Simulation summary

Experiment gives HfO2 (monoclinic, P21/c) a highest zone-centre phonon of 774 cm⁻¹ (highest Raman-active mode, Raman spectroscopy). r2SCAN predicts that HfO2 [Pnma] (remark: without LO-TO splitting) has a highest-frequency Γ mode without LO–TO splitting of 684 cm-1.

MGGAC gives Mg2Sc2S2Se3 [#164] (with the lattice vectors of Mg2Ga2S2Se3) a theoretical direct gap Eg,dir of 2.171 eV.

Experiment gives Si0.5Ge0.5 (alloy, amorphous) an optical gap of 1.45 eV (film, hydrogenated a-Si,Ge:H, about 50 at.% Ge, glow discharge, Tauc plot). M08-HX predicts that 2H-SiGe (+2.4% equibiaxial strain in (0001)) (remark: doubtful) has a theoretical E_gap of 2.8 eV.

In experiments on Cu2ZnSnSe4 (tetragonal (kesterite or stannite), I-4), the band gap is 0.95 eV (300 K, spectroscopic ellipsometry). HISS gives Cu2ZnSnSe4 [#121] a theoretical E_gap of 1.2 eV.

HSE06 predicts that Ba2La2O2SeS2 [C2/m] has a heat of formation of -2.7 eV per atom.

PET-OMAD-S (machine-learned potential) gives GaAl3N2As2 [#156] a softest optical mode frequency at q = 0 (negative if unstable) of 44.20 cm-1.

optB86b-vdW gives AgNi2Si [#140] a volume of 13 Å³ per atom.

HSE06 gives LaRhAl5 [#123] a theoretical E_gap of 0.0 eV.